SnSi₃CGe₃ (#8), uniaxially strained by +1% along [100] / PET-OMAD-S+D3(BJ) (machine-learned potential) / volume: 18.9 Å³/atom
Ca₃Ag₃AsP₂ (#143) / PET-OMat-S (machine-learned potential) / shear modulus (Hill average): 38.41 GPa / Young's modulus (Hill average): 95.96 GPa / highest zone-centre vibration of the computed cell: 252.4 cm⁻¹ / energy relative to the P-62m order with 67% unlike pairs: 2.147 meV/atom / Poisson's ratio (Hill average): 0.249 / longitudinal speed of sound in a polycrystal: 4.719 km/s
Cd₃Se₂Te (#36), uniaxially strained by -2.4% along [100] / PBEsol (remark: without LO-TO splitting) / highest zone-center phonon: 189 cm-1
MoWO₅ (#38) / PBEsol / formation energy: -2.06 eV/atom
CsAuTe (#51), -3.6% equibiaxial strain in (001), other strain components zero / AM05 / calculated band gap: 0.80 eV
MgZnO₂ (#166) / rigid-ion Morse (force field) (remark: without LO-TO splitting) / highest zone-center phonon: 706 cm-1
CdZn₃S₄ (#156) / WC / formation energy: -0.76 eV/atom
HfVN₂ (#187) / PET-OMAD-S (machine-learned potential) / lowest optical phonon at the zone centre (negative if imaginary): 168.7 cm⁻¹
InTe (indium monotelluride) (#187) / GW (G₀W₀@PBEsol) / calculated smallest direct gap: 0.649 eV [lab value: InTe (tetragonal TlSe-type, I4/mcm): band gap 0.4 eV (77 K, scanning tunnelling spectroscopy)]
β-tin nitride (#176), (0001) plane strained biaxially by +1% / PBEsol+D3 / volume: 17.1 Å³/atom
TaNbTiN₃ (#38) / SevenNet-0 (machine-learned potential) / formation energy: -1.19 eV/atom
PbCdTe₂ (#156) / MACE-MPA-0 (machine-learned potential) (remark: without LO-TO splitting) / highest zone-center phonon: 122 cm-1
NiAlF5 (C2/m), +1.6% biaxial strain in the (001) plane / r2SCAN / magnetic moment: 0.00 μB/atom
La₂Ta₂O₉ (#12) / PBEsol / volume: 14.7 Å³/atom
Sr₃Hf₂ZrO₉ (#123), (001) plane strained biaxially by +1.5% / SevenNet-l3i5 (machine-learned potential) / volume: 14.7 Å³/atom
CdTi4P4S (I4/mmm) / PBEsol / bulk modulus: 85 GPa
PtCo3SnS2 (R-3m) / PBEsol / magnetic moment: 0.38 μB/atom
Hf₃TiSe₈ (#12), shear strain of +3% between the [100] and [010] directions / PBE+D3(BJ) / density of states within about 0.4 eV of the Fermi level: 0.184 states/eV per atom / energy relative to the unstrained cell: 0.990 meV/atom / shear stress: 0.464 GPa
ScLiSn (#216) / PBE / bulk modulus: 53 GPa
SrAl₂SnO₆ (#123) / rigid-ion Morse (force field) / elastic constant C44: 109.4 GPa / Poisson's ratio (Hill average): 0.335 / longitudinal speed of sound in a polycrystal: 7.157 km/s / transverse speed of sound in a polycrystal: 3.564 km/s / elastic Debye temperature: 546.1 K
Sn2ZrSiO6 (Amm2), on the lattice of Ge2ZrSiO6 / r2SCAN+rVV10 / electron effective mass: 0.39 m_e
Mg₂Zn₃O₅ (#44), uniaxially strained by -1.5% along [100] / PBE (remark: doubtful) / hole mass (harmonic mean over directions): 0.767 m_e
InAuSb₂ (#160) / PBE / formation energy: 0.05 eV/atom
CuMg (#221) / PBEsol (remark: without LO-TO splitting) / highest zone-center phonon: 246 cm-1
MgAg2 (Fd-3m) / rVV10 / formation energy: -0.06 eV/atom
Ru₄Pt₂NiAl₇ (#99), uniaxially strained by -1.6% along [110] / PBEsol / density of states within about 0.4 eV of the Fermi level: 0.449 states/eV per atom / energy relative to the unstrained cell: 3.233 meV/atom / uniaxial stress, positive in tension: -4.897 GPa
Al₂AsSb (#216), -1.5% equibiaxial strain in (001), other strain components zero / PBEsol / calculated smallest direct gap: 0.512 eV
MgHgSe₂ (#160), (0001) plane strained biaxially by -1.6% / PBE (remark: without LO-TO splitting) / highest zone-center phonon: 265 cm-1
Ba₂SrWO₆ (#148), +1% [0001] uniaxial strain, lateral dimensions fixed / HSE06 / calculated smallest direct gap: 4.435 eV
FeRu (#221) / PBEsol (remark: not the ground state) / density: 10.53 g/cm³ / mean distance to the nearest neighbour: 2.524 Å / lattice constant a: 2.914 Å / mean distance from the Ru site to its 8 nearest neighbours: 2.524 Å
Ba₂BiTaO₆ (#123) / HSE06 / calculated band gap: 0.00 eV [lab value: Ba2BiTaO6 (R-3): band gap 3.2 eV (film, 40 nm, optical absorption)]
RuPdGe (#129) / r2SCAN / volume: 15.3 Å³/atom